- In4Al2NAs5 (Pm): r2SCAN formation energy -0.33 eV/atom
- Mg2ZrN2 (P-3m1): SG4 formation energy -1.09 eV/atom
- BaYIn2 (P4/mmm): HSE06 formation energy -0.54 eV/atom
- AuAgSn4 (P2/m): HSE06 formation energy 0.03 eV/atom
- Ag2CdGeS2Te2 (C2): LDA formation energy -0.21 eV/atom
- monoclinic La4Sc4SeS (C2/m, no. 12): SevenNet-l3i5 (machine-learned potential) formation energy -0.57 eV/atom
- cubic MgTiPtZn (F-43m, no. 216): BLYP (remark: doubtful: it includes the strain energy of another functional's geometry) formation energy -0.66 eV/atom
- hexagonal Ta3C2S (P63/mmc, no. 194): MACE-MPA-0 (machine-learned potential) formation energy -0.71 eV/atom
- Rb2WOCl5 (I4mm): HSE06 formation energy -1.63 eV/atom
- monoclinic Y5Ta2O12 (C2/m, no. 12): SevenNet-l3i5 (machine-learned potential) formation energy -3.32 eV/atom
- orthorhombic La2PtAl (Amm2, no. 38): BEEF-vdW formation energy -0.74 eV/atom
- Mg4TaNbN6 (C2): SevenNet-l3i5 (machine-learned potential) formation energy -1.07 eV/atom
- AuAg2Sn (I-4m2): PBEsol formation energy -0.07 eV/atom
- orthorhombic CdPbGeO4 (Pmc21, no. 26): r2SCAN+rVV10 formation energy -1.09 eV/atom
- trigonal Zn8SeTe7 (P3m1, no. 156): HSE06 formation energy -0.64 eV/atom
- orthorhombic Pt3In (Cmmm, no. 65): SevenNet-l3i5 (machine-learned potential) formation energy -0.31 eV/atom
- tetragonal Al2SnTe (I-42d, no. 122): r2SCAN formation energy -0.16 eV/atom
- Y2ZrInO (P4/mmm): PBEsol formation energy -1.41 eV/atom
- HfCu4Zn (F-43m): LAK (remark: doubtful: it includes the strain energy of another functional's geometry) formation energy -0.11 eV/atom
- hexagonal BaAu2 (P6/mmm, no. 191): MS-B86bl formation energy -0.74 eV/atom
- Ge2N2O (Cmc21): LDA formation energy -0.79 eV/atom
- triclinic NaSr2InI5Br (P1, no. 1): r2SCAN formation energy -1.75 eV/atom
- orthorhombic Rb2P2SO5 (Imm2, no. 44): r2SCAN formation energy -2.03 eV/atom
- TaPd (P4/nmm): PBEsol formation energy -0.38 eV/atom
- orthorhombic MgPbAsP (I212121, no. 24): LDA formation energy -0.14 eV/atom
- primitive-mixed CuAu Cu2ZnSnS4: LAK (remark: doubtful: it includes the strain energy of another functional's geometry) formation energy -0.67 eV/atom [experimental value: Cu2ZnSnS4 (I-4): formation enthalpy = -468 kJ/mol (at 298 K, by reaction calorimetry from simple sulphides)]
- VRe2 (I4/mmm): PET-OMat-S (machine-learned potential) formation energy -0.17 eV/atom
- trigonal Bi4Sb2Se3 (P-3m1, no. 164): LDA formation energy -0.12 eV/atom
- Ba4N3F (Pm-3m): LDA formation energy -1.09 eV/atom
- HfTaO4 (I41md): r2SCAN formation energy -3.21 eV/atom
- monoclinic Hg4SeS2Te (Pm, no. 6): PBEsol formation energy -0.16 eV/atom
- trigonal Cd3Zn3S4Se2 (P3m1, no. 156): HSE06 formation energy -0.81 eV/atom